First-principles data

ordered In$_{0.5}$Al$_{0.5}$P$_{0.25}$As$_{0.75}$ (Cm)
functional: SCAN+rVV10
theoretical E$_{g}$^dir: 1.289 eV

SrClBr (R-3m), -0.5% biaxial strain in the (11-20) plane
functional: PET-MAD-S 1.6 (machine-learned potential)
E(ε) − E(0): 0.253 meV per atom
mean in-plane stress σ$_{∥}$ (positive = tensile): -0.253 GPa

YGaN2 (P-4m2)
functional: r2SCAN
theoretical E$_{g}$: 0.79 eV

cadmium boride (CdB$_{2}$) (P6/mmm)
functional: HSE06
theoretical E$_{g}$: 0.00 eV

Zr$_{4}$CN$_{3}$ (Cmmm)
functional: PBEsol
incompressibility: 261 GPa

CaZn3SSe3 (P3m1)
functional: r²SCAN+D4
hole effective mass (harmonic mean over directions): 0.621 mₑ

CsKPdI$_{2}$Cl$_{2}$ (P2/m)
functional: HISS
cell volume per atom: 38.3 Å³ per atom

calcium yttrium oxide (CaY$_{2}$O$_{4}$) (Fd$\bar{3}$m)
functional: HSE06
theoretical E$_{g}$: 5.80 eV

NiTa2O6 (C2/m)
functional: PBEsol
cell volume per atom: 11.9 Å³ per atom
experiment: NiTa2O6 (P42/mnm): volume = 11.33 Å³/atom (diffraction)

intermetallic Mg$_{2}$Y (Fd$\bar{3}$m)
functional: rev-vdW-DF2+U
theoretical E$_{g}$: 0.00 eV

HfSeH$_{2}$ (R3m), -2.25% biaxial strain in (0001), no Poisson relaxation
functional: rev-vdW-DF2
remark: without LO-TO splitting
highest optical phonon frequency at Γ: 1524 cm-1

ordered Hf$_{0.5}$Zr$_{0.5}$RhP (R3m)
functional: LDA
formation enthalpy: -1.08 eV atom⁻¹

intermetallic TiNbTa$_{4}$ (F$\bar{4}$3m)
functional: LDA (VWN)
density of electronic states g(E) within roughly 0.2 eV on either side of the Fermi level: 1.637 states/eV per atom

intermetallic IrRhZnGa (F$\bar{4}$3m)
functional: MACE-MPA-0 (machine-learned potential)
cell volume per atom: 13.9 Å³ per atom

ordered Ga$_{0.5}$Al$_{0.5}$Sb (R3m)
functional: PBEsol
remark: without LO-TO splitting
highest optical phonon frequency at Γ: 317 cm-1

B$_{7}$N$_{4}$P$_{3}$ (I$\bar{4}$m2)
functional: r2SCAN
theoretical E$_{g}$^dir: 1.042 eV

zirconium carbide (Zr$_{3}$C$_{2}$) (P$\bar{3}$m1), biaxially strained by -1.5% in the (11$\bar{2}$0) plane
functional: r2SCAN
remark: without LO-TO splitting
highest optical phonon frequency at Γ: 576 cm-1

wolframite-type nickel molybdate, biaxially strained by -1% in the (010) plane
functional: MACE-MPA-0 (machine-learned potential)
remark: not the ground state
E(ε) − E(0): 1.802 meV per atom
mean in-plane stress σ$_{∥}$ (positive = tensile): -2.618 GPa

ordered Mg$_{0.5}$Zn$_{0.5}$S$_{0.5}$Se$_{0.5}$ (Cc)
functional: r²SCAN+D3(BJ)-ATM
one-third of the trace of the high-frequency dielectric tensor: 4.854
orientationally averaged refractive index in the long-wavelength limit: 2.203

ZrMo$_{2}$O$_{8}$ (zirconium molybdate) (C2/m)
functional: HSE06+D3(BJ)
theoretical E$_{g}$: 4.69 eV

RbAlPH (P6$_{3}$mc), biaxially strained by -3% in the (0001) plane
functional: LDA
remark: without LO-TO splitting
highest optical phonon frequency at Γ: 1695 cm-1

ZrPt8 (I4/mmm)
functional: PBEsol
wavenumber of the lowest-lying optical phonon at the Brillouin zone centre (negative if imaginary): 94.25 cm-1

Fe2SnGe (Immm)
functional: PBEsol
density of electronic states g(E) within roughly 0.4 eV on either side of the Fermi level: 0.791 states/eV per atom

CoGe2 (I4/mcm)
functional: mBEEF
density of electronic states g(E) within roughly 0.2 eV on either side of the Fermi level: 0.400 states/eV per atom